Zn2SnGeO6 in R3 (-3% biaxial strain in the (10-10) plane) was studied in SevenNet-0 (machine-learned potential), where its volume equals 10.5 Å³ per atom.
Ba2TiSnO6 in P4/mmm (+0.5% biaxial strain in the (001) plane) was studied in rigid-ion Morse (force field), where its volume equals 13.5 Å³ per atom.
t-zirconium dioxide (-1.5% equibiaxial strain in (110)) was studied in rigid-ion Morse (force field) (remark: doubtful), where its volume equals 10.7 Å³ per atom. In the lab, unstrained ZrO2 (P42/nmc) shows a volume of 11.13 Å³/atom (diffraction).
tetragonal In3PSb2 in I4/mmm (P = 3 GPa) was studied in DFT (LDA), where its volume equals 23.7 Å³ per atom.
orthorhombic CoFeNi in Imm2 (uniaxial [010] strain of +1%) was studied in EAM (force field), where its volume equals 11.2 Å³ per atom.
rhombohedral BaTiO3 in R3m was studied in revPBE, where its volume equals 13.9 Å³ per atom. When it is measured, the volume is 12.84 Å³/atom (diffraction).
Within DFT (LDA), orthorhombic Hf2N5Ti2Zr in Imm2 (-0.8% equibiaxial strain in (100)) is found to have a volume of 10.4 Å³ per atom.
Within MACE-MPA-0 (machine-learned potential), tetragonal BaCdGa2Pd in P4/nmm is found to have a volume of 24.1 Å³ per atom.
ScTaO4 in Pnc2 (-1.6% uniaxial strain along [001]) was studied in DFT-PBE, where its volume equals 11.8 Å³ per atom.
ε1-copper germanide in Pmmn was studied in SevenNet-0 (machine-learned potential), where its volume equals 12.8 Å³ per atom.
CaBaZr2O6 in P4mm was studied in DFT (LDA), where its volume equals 14.0 Å³ per atom.
trigonal C2Ge2SnTi3 in P3m1 was studied in DFT-PBE, where its volume equals 17.6 Å³ per atom.
cubic perovskite STO (-3% equibiaxial strain in (001)) was studied in rigid-ion Morse (force field), where its volume equals 11.7 Å³ per atom. In experiments on unstrained SrTiO3 (Pm-3m), the volume is 11.85 Å³/atom (diffraction).
Within MACE-MPA-0 (machine-learned potential), cubic Co4MoTi in F-43m is found to have a volume of 12.3 Å³ per atom.
hexagonal Cu5W in P6322 was studied in DFT-PBE, where its volume equals 12.7 Å³ per atom.
monoclinic Ge4SiSn3 in Cm (uniaxial [010] strain of -0.75%) was studied in DFT-PBEsol, where its volume equals 26.7 Å³ per atom.
Within MACE-MPA-0 (machine-learned potential), tetragonal CdTi in P4/nmm is found to have a volume of 19.2 Å³ per atom. In the lab, it shows a volume of 18.88 Å³/atom (diffraction).
tetragonal CuNiTi in I4mm (uniaxial [110] strain of +2%) was studied in vdW-DF2, where its volume equals 13.9 Å³ per atom.
Within PET-OMAD-S (machine-learned potential), monoclinic C3Hf8N3 in C2/m is found to have a volume of 13.5 Å³ per atom.
Within r2SCAN+D3(BJ)-ATM, orthorhombic O6SnSr2Ti in Pmm2 is found to have a volume of 12.6 Å³ per atom.
Within DFT-PBEsol, rhombohedral perovskite LaNiO3 is found to have a volume of 10.9 Å³ per atom. In the lab, it shows a volume of 11.30 Å³/atom (diffraction).
Within DFT-PBEsol, trigonal GePt6Si2 in P31m (+2.25% equibiaxial strain in (0001)) (remark: doubtful: the cell's symmetry or starting geometry may have kept it from a lower structure) is found to have a volume of 14.8 Å³ per atom.
cubic Cd3Sb2 in Pn-3m was studied in DFT (LDA), where its volume equals 29.6 Å³ per atom.
monoclinic CuGaO8W2 in P2 (uniaxial [100] strain of -2%) was studied in PET-OMat-S (machine-learned potential), where its volume equals 11.2 Å³ per atom.
Within DFT-r2SCAN, B1 tantalum monocarbide is found to have a volume of 11.1 Å³ per atom. Measurements on it find a volume of 11.04 Å³/atom (diffraction).
cubic F6GeInNa in F-43m was studied in PET-MAD-S 1.6 (machine-learned potential), where its volume equals 15.8 Å³ per atom.
MoN in F-43m was studied in DFT-r2SCAN, where its volume equals 12.4 Å³ per atom. Experimentally, MoN (P63mc) has a volume of 10.01 Å³/atom (diffraction).
SnSiO4 in Cmmm was studied in rigid-ion Morse (force field), where its volume equals 10.1 Å³ per atom.
tetragonal Al2CuNi2Ru in P-4m2 was studied in DFT-PBEsol, where its volume equals 14.8 Å³ per atom.
InScAl2N4 in R-3m was studied in PET-OMat-S (machine-learned potential), where its volume equals 10.3 Å³ per atom.
Within DFT-PBE, trigonal Fe2GaInO6 in P-3m1 (+0.75% equibiaxial strain in (10-10)) is found to have a volume of 11.5 Å³ per atom.
LaYGa2O6 in P4/mmm (at 6 GPa) was studied in SevenNet-l3i5 (machine-learned potential), where its volume equals 11.3 Å³ per atom.